When Hf2TaTiCr8 (space group P-4m2) is calculated with DFT (r2SCAN), the elastic stiffness constant C33 is 312.9 GPa, the elastic stiffness constant C44 is 93.29 GPa, the Poisson's ratio (Voigt–Reuss–Hill average) is 0.330, the polycrystalline longitudinal sound velocity is 5.776 km s⁻¹, the isotropic aggregate VS is 2.911 km s⁻¹ and the θD from the mean sound velocity is 402.9 K.
Experimentally, CuInSe2 (chalcopyrite, I-42d) has a Debye temperature of 221.9 K. Experimentally, CuInSe2 (diamond-like, I-42d) has a transverse speed of sound of 2.1 km/s (literature experiment). When copper indium selenide (CuInSe2) (space group #46) (Ima2 ordering) is calculated with PET-OMat-S (machine-learned potential), the isotropic aggregate VS is 1.912 km s⁻¹ and the θD from the mean sound velocity is 217.2 K.
When Al1 C2 Ge1 Ti4 (space group #187) is calculated with DFT (PBEsol), the mean atomic volume is 13.3 A^3/atom.
When Pd1 Si4 Ti2 Zr1 (space group #6) (under biaxial strain of +2.4% in the (010) plane, other dimensions fixed) is calculated with DFT (r2SCAN), the density of electronic states g(E) within roughly 0.2 eV on either side of the Fermi level is 0.433 states/eV per atom, the energy difference ΔE with respect to the unstrained lattice is 15.23 meV atom⁻¹ and the avg. in-plane stress (+ = tension) is 6.360 GPa.
We ran DFT (r2SCAN) on Fe2 Mn1 Pd1 Pt2 (space group #123) and found that its calculated energy gap is 0.00 eV.
When Cu2 Fe1 Pd8 (space group #12) ((001) biaxial strain, ε = -1%) is calculated with DFT (PBEsol), the length of lattice vector a is 13.49 angstrom, the b lattice parameter is 3.808 angstrom, the cell length c is 6.121 angstrom, the volumetric mass density is 11.40 g/cm3, the nearest-neighbor distance averaged over all atoms is 2.632 angstrom and the minimum first-shell distance around Fe is 2.640 angstrom.
When brookite titania (space group #61) (+0.75% uniaxial deformation along [100]) is calculated with PET-MAD-S 1.6+D3(BJ) (machine-learned potential), the energy difference ΔE with respect to the unstrained lattice is 0.351 meV atom⁻¹ and the uniaxial normal stress (compression negative) is 1.426 GPa.
When mercury(I) bromide (HgBr) (space group #139) (at the lattice parameters of HgCl) is calculated with r2SCAN+D3(BJ), the directionally averaged hole effective mass (harmonic mean) is 0.519 m0.
When Hf4 Ru5 Zn1 (space group #123) is calculated with PET-MAD-S 1.6 (machine-learned potential), the B0 is 162 GPa.
When C3H5AuFAs (space group #11) is calculated with HSE06+D3(BJ) (remark: doubtful: it includes the strain energy of another functional's geometry), the ΔEf is 0.10 eV/atom.
When ordered RbMg0.5Cd0.5F3 (space group #225) ((001) biaxial strain, ε = +1%) is calculated with DFT (PBEsol), the mean atomic volume is 15.3 A^3/atom.
Experimentally, unstrained FeGe (P213) has a volume of 12.89 Å³/atom (diffraction). When hexagonal iron monogermanide (+1.6% uniaxial deformation along [11-20]) is calculated with DFT (PBEsol), the mean atomic volume is 14.0 A^3/atom.